Simulation summary

Experiment gives CuCl (F-43m) a band gap of 3.4 eV (4 K). zinc-blende CuCl (F-43m) was studied in PBEsol+D3(BJ), where its calculated largest energy gap near the Fermi level equals 0.946 eV and its calculated ε(lowest unoccupied) − ε(highest occupied) equals 0.946 eV.
In the lab, undoped AlAs (F-43m) shows a band gap of 2.16 eV. Within RPBE, Al-site Sn in AlAs (No. 36) (under -1% of biaxial strain in the (10-10) plane, 1 in 16) is found to have a calculated largest energy gap near the Fermi level of 1.233 eV and a calculated ε(lowest unoccupied) − ε(highest occupied) of 0.000 eV.
Within PBE, a neutral Mg vacancy (next to 2 Al and 10 Mg) in Mg14AlBi (No. 187) (32-atom cell) is found to have a mean outward relaxation of the nearest neighbours around the defect of -0.053 Å and a largest displacement of a host atom of 0.179 Å.
Li2HfO3(010) (No. 15) (4.5 Å film) was studied in PBEsol, where its conduction band minimum below the vacuum level equals 2.65 eV.
Within PBE+D3(BJ), Te substituting for Sb in Al4As3Sb (Pmm2) (1 in 4) (remark: doubtful: it includes the strain energy of another functional's geometry) is found to have a substitution energy of 0.40 eV.
Within PBEsol, Ga3ScAl2N6(10-10) (No. 157) (9.7 Å film) is found to have a calculated min. direct gap of 2.283 eV.
WCu(100) (No. 129) (6.4 Å film) was studied in PBEsol, where its electron work function equals 4.04 eV.
Within PBE, In2Ga2AlP5(11-20) (No. 160) (8.0 Å film) is found to have a conduction band minimum below the vacuum level of 4.00 eV.
Within PBEsol, MoCrAl (No. 107) is found to have an average volume per atom of 13.8 A^3/atom.
Within PBEsol, TiSi(010) (No. 65) (6.2 Å film) is found to have an electron work function of 3.65 eV.
Ga3P2As(010) (No. 44) (17.5 Å film) was studied in LDA, where its calculated band gap equals 0.79 eV.
Measurements on bulk GeBi2Te4 (trigonal, R-3m) find a band gap of 0.19 eV. A two-dimensional structure of GeBi2Te4 (No. 166) (2 layers) was studied in rev-vdW-DF2, where its calculated min. direct gap equals 0.616 eV.
Within HSE06@PBE, In2GaP2As (Imm2) is found to have a calculated min. direct gap of 1.447 eV.
Within PBE, Si-site B (site 1 of 3) in CSi5 (No. 12) (10% B) is found to have an a-axis length of 6.105 Å, a unit cell dimension b of 10.68 Å, a cell parameter along the c axis of 6.104 Å, a mean distance between the dopant and the closest atom of 1.740 Å and an atomic volume change ΔΩ/Ω0 of -8.090 %.
Within MACE-MPA-0 (machine-learned potential), a sheet of Ge2TeS is found to have an E_form of -0.13 eV per atom.
A thin film exposing the (110) face of RuZr (about 11 Å thick, with Pt for the outermost Ru) was studied in PBEsol, where its electron work function equals 3.94 eV.